Simulation summary

Formula; Space group; System; Method; Remark; Result; measured
Zr4RuRh; P4/mmm; -; vdW-DF3-opt2; -; density of states within about 0.4 eV of the Fermi level 0.848 states/eV per atom; -
ordered Ba0.75Sr0.25GaSi; No. 187; under uniaxial strain of -2.25% in the [0001] direction, other dimensions fixed; DFT (PBEsol); -; "density of states within about 0.4 eV of the Fermi level 0.460 states/eV per atom; energy relative to the unstrained cell 3.451 meV/atom; uniaxial stress, positive in tension -2.001 GPa"; -
Nb10SnPb; C2/m; -2.25% uniaxial strain along [100]; r2SCAN meta-GGA; -; "density of states within about 0.4 eV of the Fermi level 0.793 states/eV per atom; energy relative to the unstrained cell 3.858 meV/atom; uniaxial stress, positive in tension -2.939 GPa"; -
MgPd2Ag; No. 12; -; DFT (PBEsol); -; density of states within about 0.4 eV of the Fermi level 0.361 states/eV per atom; -
rutile ruthenia; -; -; SCAN+rVV10; -; density of states within about 0.4 eV of the Fermi level 0.565 states/eV per atom; -
Sc2CuAg2; No. 139; -; DFT-LDA; -; density of states within about 0.4 eV of the Fermi level 0.722 states/eV per atom; -
Sn4CGe3; No. 38; -; r2SCAN meta-GGA; -; "density of states within about 0.4 eV of the Fermi level 0.253 states/eV per atom; highest zone-centre vibration of the computed cell 478.1 cm⁻¹"; -
SrMgAuGe2; No. 119; -; optPBE-vdW; -; density of states within about 0.4 eV of the Fermi level 0.244 states/eV per atom; -
Ta8NiSi3; No. 89; -; HSE06 hybrid DFT; -; "density of states within about 0.4 eV of the Fermi level 0.485 states/eV per atom; shear modulus (Hill average) 141.7 GPa; Young's modulus (Hill average) 353.3 GPa; elastic constant C11 398.0 GPa; elastic constant C12 159.7 GPa; elastic constant C13 142.4 GPa"; -
Hf2ZrSnSe4S4; No. 12; -; rVV10; -; "density of states within about 0.4 eV of the Fermi level 0.228 states/eV per atom; shear modulus (Hill average) 18.77 GPa; Young's modulus (Hill average) 47.90 GPa; highest zone-centre vibration of the computed cell 288.1 cm⁻¹; energy of mixing from Hf2ZrSnSe8 and Hf2ZrSnS8 in the C2/m structure 9.265 meV/atom; Poisson's ratio (Hill average) 0.276"; -
WRhO4; No. 65; -; r2SCAN meta-GGA; -; "density of states within about 0.4 eV of the Fermi level 0.223 states/eV per atom; shear modulus (Hill average) 105.1 GPa; Young's modulus (Hill average) 277.4 GPa; highest zone-centre vibration of the computed cell 768.0 cm⁻¹; Poisson's ratio (Hill average) 0.320; longitudinal speed of sound in a polycrystal 6.682 km/s"; -
Ni4Mn3Cu; No. 42; -; r2SCAN+rVV10; -; "density of states within about 0.4 eV of the Fermi level 0.567 states/eV per atom; spin polarisation near the Fermi level -40.85 %; largest spin moment on one atom 3.751 μB"; -
SrPtNi; No. 74; -; DFT-LDA; -; density of states within about 0.4 eV of the Fermi level 0.705 states/eV per atom; -
ordered Mg0.75Zn0.25ZrBi; No. 107; -; DFT-LDA; -; density of states within about 0.4 eV of the Fermi level 0.452 states/eV per atom; -
MgInGa4S8; No. 216; under uniaxial strain of -3% in the [111] direction, other dimensions fixed; PBEsol+D3(BJ); -; density of states within about 0.4 eV of the Fermi level 0.174 states/eV per atom; -
Ca10CuAg; No. 139; (110) plane strained biaxially by -1.2%; r2SCAN+rVV10; -; "density of states within about 0.4 eV of the Fermi level 0.958 states/eV per atom; energy relative to the unstrained cell 1.442 meV/atom; mean in-plane stress, positive in tension -0.584 GPa"; -
ordered Ta0.25Nb0.75VAl; No. 25; -; optB86b-vdW; -; density of states within about 0.4 eV of the Fermi level 0.891 states/eV per atom; -
Sr2Mg4Pt2SnPb; No. 38; -; HSE03; -; "density of states within about 0.4 eV of the Fermi level 0.461 states/eV per atom; energy of mixing from SrMg2PtSn and SrMg2PtPb in the I4mm structure 1.161 meV/atom"; -
tetragonal manganese mononitride; -; [110] axis strained uniaxially by +1.5%; r2SCAN meta-GGA; -; "density of states within about 0.4 eV of the Fermi level 0.299 states/eV per atom; highest zone-centre vibration of the computed cell 559.8 cm⁻¹; largest spin moment on one atom 3.458 μB; energy relative to the unstrained cell 1.299 meV/atom; uniaxial stress, positive in tension 3.092 GPa"; unstrained MnN (theta-MnN, tetragonally distorted NaCl type, I4/mmm): ordered moment = 3.3 μB (for Mn, 300 K, neutron powder diffraction)
PMCA copper zinc tin sulphide; -; -; rev-vdW-DF2; -; density of states within about 0.4 eV of the Fermi level 0.182 states/eV per atom; -
Zr2Ag2AlGa; P-6m2; -; rev-vdW-DF2; -; density of states within about 0.4 eV of the Fermi level 0.654 states/eV per atom; -
YZrB4; No. 191; m/n superlattice, m = 2, n = 2; HSE12s; -; density of states within about 0.4 eV of the Fermi level 0.177 states/eV per atom; -
MgCu4P2; No. 136; -; DFT (PBEsol); -; "density of states within about 0.4 eV of the Fermi level 0.172 states/eV per atom; shear modulus (Hill average) 48.04 GPa; Young's modulus (Hill average) 127.7 GPa; elastic constant C11 195.2 GPa; elastic constant C12 78.57 GPa; elastic constant C13 97.22 GPa"; -
W2PbP; No. 35; -; r2SCAN+rVV10; -; density of states within about 0.4 eV of the Fermi level 0.575 states/eV per atom; -
Ag10InSn; No. 12; (001) plane strained biaxially by -3%; r2SCAN meta-GGA; doubtful; "density of states within about 0.4 eV of the Fermi level 0.297 states/eV per atom; energy relative to the unstrained cell 6.000 meV/atom"; -
W3TaSi2C6; No. 156; -; DFT (PBEsol); -; density of states within about 0.4 eV of the Fermi level 0.466 states/eV per atom; -
AlB2-type scandium diboride; -; -; DFT-LDA; -; density of states within about 0.4 eV of the Fermi level 0.304 states/eV per atom; -
Ti2C (dititanium carbide); No. 164; -; r2SCAN meta-GGA; -; "density of states within about 0.4 eV of the Fermi level 0.777 states/eV per atom; highest zone-centre vibration of the computed cell 656.4 cm⁻¹"; -
Ba2NiGe; No. 8; -; HSE06 hybrid DFT; -; density of states within about 0.4 eV of the Fermi level 0.529 states/eV per atom; -
BaTaO3; Pm-3m; -; AM05; -; density of states within about 0.4 eV of the Fermi level 0.229 states/eV per atom; -
SnGe6C; Pm; -; HSE06 hybrid DFT; -; "density of states within about 0.4 eV of the Fermi level 0.097 states/eV per atom; highest zone-centre vibration of the computed cell 632.5 cm⁻¹"; -
SnMoS2Se2; No. 156; -; vdW-DF-cx; -; density of states within about 0.4 eV of the Fermi level 0.401 states/eV per atom; -